Simulation summary

Crystal, Space group, Method, ΔEf [eV/atom], lab value
scandium rhenium silicide ScRe3Si8, P4/mmm, r²SCAN, -0.23, -
thallium silver iodide TlAgI2, I4/mcm, GGA-PBE, -0.45, -
yttrium manganese tin oxide YMnSnO, P2_1/m, r²SCAN, -1.71, -
magnesium zirconium nitride MgZr2N, Cmcm, r²SCAN+rVV10, -1.01, -
gadolinium iridium germanide GdIr2Ge2, I4/mmm, r²SCAN, -0.82, -
lanthanum magnesium ruthenium oxide LaMg2RuO6, C2/m, r²SCAN+rVV10, -2.52, -
sodium cobalt nitride NaCoN, P4_2/mmc, r²SCAN, 0.01, -
LiLuOF2, Pbcm, r²SCAN, -3.72, -
Lu(OH)Br2, P2_1/m, r²SCAN+D4, -2.14, -
SrAu5 intermetallic, P6/mmm, r²SCAN, -0.48, -
GeNCl, Pca2_1, rev-vdW-DF2, -0.51, -
Li4Fe5(PO4)6, P-1, r²SCAN, -2.21, -
LiAu2P, I41/amd, r²SCAN+rVV10, -0.39, -
PdGa intermetallic, P2_13, r²SCAN, -0.66, "formation enthalpy = -143 kJ/mol (give or take 0.024, by high-temperature direct synthesis calorimetry)"
Na2S3O10, C2, r²SCAN, -1.56, -
CsV2OS2, P4/mmm, r²SCAN, -1.78, -
manganese lead oxide MnPb8O, P4/nmm, r²SCAN, -0.28, -
Sc4OsSnBi2 intermetallic, P4/mmm, r²SCAN, -0.50, -
MnF2, P-3m1, r²SCAN+U, -2.85, MnF2 (P42/mnm): formation enthalpy = -190 kcal/mol (298 K)
BaHg2Sn2 intermetallic, P6_3/mmc, r²SCAN, -0.39, -
cubic quadruple perovskite PrMn7O12, -, r²SCAN+U, -2.25, -
ZrBeC, P63/mmc, r²SCAN, -0.65, -
Hf2NS2, P-3m1, r²SCAN+rVV10, -1.78, -
Sr2NiTaO6, Fm-3m, r²SCAN+U, -2.79, -